Computed values

NbRuSrBaO$_6$ (F$\bar{4}$3m) (superlattice, 1/1 stacking) was studied in r²SCAN, where its ΔE$_f$ equals -2.7 eV/atom.

Within PET-OMat-S (machine-learned potential), ordered NiZr$_{0.5}$Ti$_{0.5}$ (P$\bar{1}$) (superlattice, 4/4 stacking) is found to have a cell volume per atom of 15 Å^3/atom.

the Ta-Ti compound TaTi (P$\bar{6}$m2) (superlattice, 3/3 stacking) was studied in vdW-DF3-opt1, where its cell volume per atom equals 17 Å^3/atom.

Within GGA-PBEsol, cesium silver iodide (Cs$_3$Ag$_2$I) (P4/mmm) is found to have a cell volume per atom of 43 Å^3/atom.

scandium zirconium titanium phosphide (Sc$_2$Zr$_3$Ti$_3$P$_4$) (Pmn2$_1$) (superlattice, 2/2 stacking) was studied in PET-OMAD-S (machine-learned potential), where its ΔE$_f$ equals -1.1 eV/atom.

Within GGA-PBEsol, MgZnO2 (P4/nmm) (2 + 2 superlattice) is found to have a bulk modulus K of 173 GPa.

strontium nickel platinum germanide (SrNiPtGe) (P2/m) (superlattice, 1/1 stacking) was studied in GGA-PBEsol, where its ΔE$_f$ equals -0.6 eV/atom.

Within GGA-PBEsol, MgMnMo2O8 (P2) (1 + 1 superlattice) is found to have a cell volume per atom of 11 Å^3/atom.

yttrium gallium antimonide (YGa$_2$Sb) (P4/mmm) was studied in HSE, where its D(E) averaged from about 0.4 eV below to about 0.4 eV above E$_F$ equals 0.315 states/eV per atom.

Within GFN1-xTB (tight binding), InP (P42/mnm) is found to have a cell volume per atom of 28 Å^3/atom. Experimentally, InP (F-43m) has a volume of 25.41 Å³/atom (diffraction).

Within GGA-PBEsol, Cs3Rb3TeSe5 (P31m) (1 + 1 superlattice) is found to have a highest Gamma-point phonon wavenumber of the calculated cell of 240.0 1/cm and a median optical transition energy E$_{med}$ of 5.248 eV.

SnCdCuAgS$_4$ (I$\bar{4}$) was studied in SG4 (remark: doubtful: the gap is so narrow that the bands may be crossed or inverted), where its calculated band gap E$_g$ equals 0.1 eV.